{"compound": "NaB15", "space_group": "Imma", "method": "DFT-HSE06", "formation energy from the elements [eV atom⁻¹]": -0.05}
{"compound": "α-Mg3Bi2", "space_group": "P-3m1", "measured": "bulk modulus = 37 GPa (trigonal CaAl2Si2-type, 300 K, equation of state fit to powder XRD)", "method": "revPBE+D3", "bulk modulus B [GPa]": 44}
{"compound": "orthorhombic PbBr2", "measured": "a = 8.059, b = 4.732, c = 9.54 Å (diffraction, on the paper's own axes)", "method": "HSEsol", "length of lattice vector a [Å]": 7.984, "length of lattice vector b [Å]": 4.687, "cell length c [Å]": 9.647}
{"compound": "NaInO2", "space_group": "R-3m, rhombohedral", "method": "r2SCAN+D3", "volume [Å³/atom]": 12.2}